In₂GaBP₄ in Pm by HSE06@PBE => calculated Eg^dir 0.816 eV
Ga₂Zn in Fm3̄m by DFT (PBEsol) => heat of formation 0.0 eV atom⁻¹
CuAu-ordered In₀.₅Ga₀.₅P in P4̄m2 by HSE06 hybrid DFT => calculated Eg^dir 1.644 eV; vs measured: In0.5Ga0.5P (alloy, F-43m): band gap = 1.9 eV (298 K, direct, random alloy (disordered Ga/In))
SnGaAlCd₃O₈ in Cm, biaxially strained by +1% in the (010) plane by DFT (PBE) => maximum first-shell bond length around aluminum 1.944 Å, perpendicular strain ε⊥ along the (010) normal -1.042 %
ordered Ga₀.₇₅Al₀.₂₅Sb in Pm by DFT (PBEsol) => mean atomic volume 29 Å^3/atom
GeSiO₃ in Pm3̄m by DFT (PBEsol) => calculated band gap Eg 2.4 eV
CrTiB₃ in Cmcm by DFT (PBEsol) => density of states within about 0.2 eV of the Fermi energy 0.477 states/eV per atom, spin polarization around the Fermi energy 41.80 %, largest atomic spin magnetic moment 1.078 Bohr magnetons
silicon dioxide (SiO₂) in Pccn, biaxially strained by -0.8% in the (100) plane by MACE-MPA-0 (machine-learned potential) => elastic strain energy 1.111 meV/atom, mean in-plane normal stress in the tension-positive convention -1.599 GPa
In₅Ni₆Pd in Imm2, (001) biaxial strain, ε∥ = +2%, ε⊥ = 0 by DFT (PBEsol) => ⟨dNN⟩ 2.584 Å, shortest center-to-vertex distance in the Ni coordination polyhedron 2.558 Å, maximum first-shell bond length around nickel 2.743 Å
CdSiN₂ in R3m, under 8 GPa by MACE-MPA-0 (machine-learned potential) => lowest zone-centre optic mode frequency (negative when imaginary) 106.4 1/cm
A15 V3Ga in Pm-3n, +2.25% shear strain between [110] and [001] by DFT (PBEsol) => ⟨dNN⟩ 2.430 Å, shortest center-to-vertex distance in the V coordination polyhedron 2.361 Å, maximum first-shell bond length around vanadium 2.957 Å
Pb₂SiSe₄ in P2₁/c, uniaxial strain ∥ [001]: +3% by r2SCAN meta-GGA => maximum first-shell bond length around selenium 2.291 Å, mean transverse strain ε_trans -1.039 %
A15 OsMo₃ in Pm3̄n, biaxially strained by +1.2% in the (001) plane by PET-OMat-S (machine-learned potential) => lowest zone-centre optic mode frequency (negative when imaginary) 104.2 1/cm
h-scandium mononitride by DFT-LDA (remark: without LO-TO splitting) => highest optical phonon frequency at Γ 520 1/cm; vs measured: ScN (Fm-3m): highest zone-centre phonon = 340.7 cm⁻¹ (film, spectroscopic ellipsometry)
Cd₄YSbO₄ in P4/mmm, under 7.5 GPa by HSE06 hybrid DFT => calculated band gap Eg 1.0 eV
BiLi₃O₄ in Pmn2₁ by TPSS => calculated band gap Eg 1.5 eV